Calculations on cubic AlAs (-1% (001) biaxial strain) with AM05 yield a mean atomic volume of 22.8 Å3/atom. Measurements on unstrained AlAs (F-43m) find a volume of 22.67 Å³/atom (diffraction).
Calculations on GeSe (space group Pm-3m) with SCAN+rVV10 yield a DOS within ~0.2 eV of E_F of 0.561 states/eV per atom and a ⟨v_F⟩ of 7.924 10⁵ m/s.
Calculations on Sb2TeO6 (space group Cmce) with PBEsol+D3 yield a calculated minimum direct band gap of 0.823 eV.
With MACE-MPA-0 (machine-learned potential), we obtain for CaPdGa (space group P21/c) a ΔH_f of -0.74 eV/atom.
Calculations on MgAu2Al (space group Fm-3m) with TM yield a DOS within ~0.2 eV of E_F of 0.255 states/eV per atom.
Calculations on Cd3Mg2Te5 (space group R3m) (+0.8% (0001) biaxial strain) with r²SCAN yield a lattice parameter along the a axis of 4.649 Å, a lattice constant c of 56.04 Å, a mass density of 4.862 g/cc, a mean distance to the closest neighbouring atom of 2.822 Å, a minimum distance from Te to its nearest neighbors of 2.796 Å and a largest Te–ligand distance in the first coordination shell of 2.848 Å.
Calculations on Nb5Ge3 (space group I4/mcm) (+1% biaxial strain in the (100) plane, other dimensions held) with PET-MAD-S 1.6 (machine-learned potential) yield a strain energy E_s of 4.233 meV atom⁻¹ and an average of the two in-plane principal stresses (tension taken as positive) of 3.985 GPa.
Calculations on Mg2Cd8S6TeSe3 (space group Pm) (external pressure of 4 GPa) with HSEsol yield a calculated minimum direct band gap of 1.714 eV.
With GGA-PBEsol, we obtain for LaGeNbO6 (space group P-31c) a Voigt–Reuss–Hill shear modulus of 54.42 GPa, a VRH Young's modulus of 145.4 GPa, a C11 of 269.0 GPa, a C12 of 136.9 GPa and a C13 of 98.79 GPa.
With HSE06+BSE, we obtain for PbC2O4 (space group C2/c) a binding energy of the lowest Q = 0 exciton of 1.517 eV and a refractive index at 589 nm including excitonic effects of 2.084.
With HSE06, we obtain for CuAl2S3I (space group Cm) (under uniaxial strain of +3% in the [100] direction) a calculated energy band gap of 2.75 eV.
Calculations on Sn2GeSeTe2 (space group P3m1) with GGA-PBEsol (remark: doubtful: the gap is so narrow that the bands may be inverted) yield a directional harmonic mean hole mass ⟨1/m_h*⟩⁻¹ of 0.110 m_0.